DFT results

* wurtzite GaN in P63mc, #186, +1% biaxial strain in the (11-20) plane: BEEF-vdW volume 12.1 Å^3/atom; vs lab value: unstrained GaN (P63mc): volume 11.52 Å³/atom (diffraction)
* Ba2SrZr3O9 in P3m1, #156: r2SCAN directionally averaged hole effective mass (harmonic mean) 1.242 m_0
* Ba4BiAsO8 in Cmmm, #65: HSE06 (remark: without LO-TO splitting) ω_max(Γ) 693 cm-1
* ScCoIr2B2 in Cccm, #66, +2% biaxial strain in the (010) plane: PBEsol+SOC calculated energy band gap 0.00 eV
* ordered Mg0.5Zn0.5Se in P3m1, #156, -2% uniaxial strain along [0001]: B1WC calculated energy band gap 2.57 eV
* YRhPtAu in Pmmm, #47: r2SCAN (remark: without LO-TO splitting) ω_max(Γ) 193 cm-1
* Ga3Al2As3P2 in Cm, #8, +2.25% shear strain between [001] and [010]: HSE06 average nearest-neighbor distance 2.393 angstrom, shortest Ga–neighbor distance in the first coordination shell 2.370 angstrom, maximum first-shell bond length around gallium 2.461 angstrom
* CoInSi in P21/m, #11, +3% biaxial strain in the (010) plane, other dimensions held: vdW-DF3-opt2 density of states within about 0.2 eV of the Fermi energy 0.557 states/eV per atom
* ZnAlNO in Pmc21, #26: LDA calculated min. direct gap 2.398 eV
* Ga2STe2 in Cc, #9: PBEsol (remark: doubtful) ε(0) 13.1
* YAgZrS4 in Imma: r2SCAN crystal density 4.173 g/cm^3, average nearest-neighbor distance 2.572 angstrom, a 7.613 angstrom, unit-cell parameter b 7.894 angstrom, c-axis length 11.02 angstrom, mean distance d_avg of the 6 nearest atoms from the Zr site 2.586 angstrom
* TaNi2As2 in P-3m1, #164, on the lattice of HfNi2As2: HSE06 density of states within about 0.2 eV of the Fermi energy 0.319 states/eV per atom